* ordered Cd0.8Hg0.2S [Cm, monoclinic]: Stillinger-Weber (force field) volume 24.9 Å³ per atom
* HfSTe [F-43m, cubic]: PBE (remark: doubtful) volume 28.3 Å³ per atom
* LiAu7O4 [C2/m, monoclinic]: SevenNet-l3i5 (machine-learned potential) volume 16.7 Å³ per atom
* ZrTiO4 [Pmma], -0.75% uniaxial strain along [010]: PET-MAD-S 1.6+D3(BJ) (machine-learned potential) volume 12.7 Å³ per atom
* BaPbZr2O6 [Pmm2, orthorhombic], +3% biaxial strain parallel to (010): PBE volume 15.6 Å³ per atom
* Hf5N5O2 [C2/m, monoclinic], -1.5% [010] uniaxial strain: MACE-MPA-0 (machine-learned potential) volume 11.5 Å³ per atom
* Ta3W5 [Pmmm]: r2SCAN volume 16.6 Å³ per atom
* orthorhombic ZnSiN2 [Pna21], +1.5% uniaxial strain along [100]: r2SCAN volume 10.4 Å³ per atom
* TiMo [Cmmm, orthorhombic]: EAM (force field) (remark: doubtful: it relaxed to a cell whose proportions differ from the given one's by over 8%) volume 16.5 Å³ per atom
* Li8FeO5F [P63, hexagonal]: PBE+U volume 9.8 Å³ per atom
* CaLa2TiO6 [R-3, rhombohedral]: PBE volume 14.0 Å³ per atom
* Zr2N [P42/mnm]: r2SCAN volume 16.1 Å³ per atom
* SrCa4Fe2O8 [I4/mmm]: PBE+U volume 13.2 Å³ per atom
* Hf2P3I3 [Pm], -2% biaxial strain in the (001) plane: rev-vdW-DF2 volume 29.5 Å³ per atom
* W3N8 [Cmmm, orthorhombic], -1% biaxial strain parallel to (100): rev-vdW-DF2 volume 11.9 Å³ per atom
* trigonal Se [P3121], +2% uniaxial strain along [11-20]: PBE+D3(BJ) (remark: doubtful: it relaxed to a cell whose proportions differ from the given one's by over 8%) volume 24.7 Å³ per atom; vs measured: unstrained Se (P3121): volume = 26.10 Å³/atom (diffraction)
* YHf2Zr [Pmm2, orthorhombic], +3.6% [001] uniaxial strain: r2SCAN volume 25.1 Å³ per atom
* ordered Hf1.5Zr0.5N [Cc, monoclinic]: PBE volume 15.7 Å³ per atom
* Cs2SeBr6 [Fm-3m, cubic], -1.2% [111] uniaxial strain: PBE+D3 volume 36.5 Å³ per atom
* ordered PbSi0.5Ge1.5 [Cm, monoclinic], +2.4% [001] uniaxial strain: LDA volume 26.4 Å³ per atom
* Hf2ZrO6 [P-3m1], at 15 GPa: r2SCAN volume 10.2 Å³ per atom
* B3As2Sb [P3m1, trigonal]: PBE volume 15.4 Å³ per atom
* 21R-SiC [R3m], -0.75% uniaxial strain along [1-100]: PBEsol volume 10.3 Å³ per atom; vs measured: unstrained SiC (P3m1): volume = 10.34 Å³/atom (diffraction)
* rock-salt MgSe [Fm-3m], +1.5% uniaxial strain along [110]: PET-OMat-S+D3(BJ) (machine-learned potential) volume 20.1 Å³ per atom